First-principles data

r2SCAN gives LaLuY2O6 [Pm] (+0.5% uniaxial strain along [100]) a V/N of 14 A^3/atom.
HSE06+D3 gives CO₂ [R3̄m] (remark: doubtful: two programs disagree under rVV10) a V/N of 15 A^3/atom. In experiments on CO2 (Pa-3), the volume is 14.82 Å³/atom (150 K, diffraction).
MACE-MPA-0 (machine-learned potential) gives MgTe [F-43m] (-1.2% uniaxial strain along [110]) a V/N of 34 A^3/atom. In experiments on unstrained MgTe (P63mc), the volume is 32.42 Å³/atom (diffraction).
PET-MAD-S 1.6+D3(BJ) (machine-learned potential) gives 2H-SnS2 [P-3m1] (-3% biaxial strain in the (0001) plane) a V/N of 22 A^3/atom.
HSE03 predicts that GeC [Imm2] has a V/N of 12 A^3/atom.
rVV10 predicts that Cu₂N₂C₂SO [Pm] has a V/N of 16 A^3/atom.
GFN1-xTB (tight binding) predicts that ordered Si₀.₅Sn₀.₅ [P6₃mc] (under 4 GPa) has a V/N of 26 A^3/atom.
OFR2 predicts that TiCoSi [P6̄2m] has a V/N of 13 A^3/atom.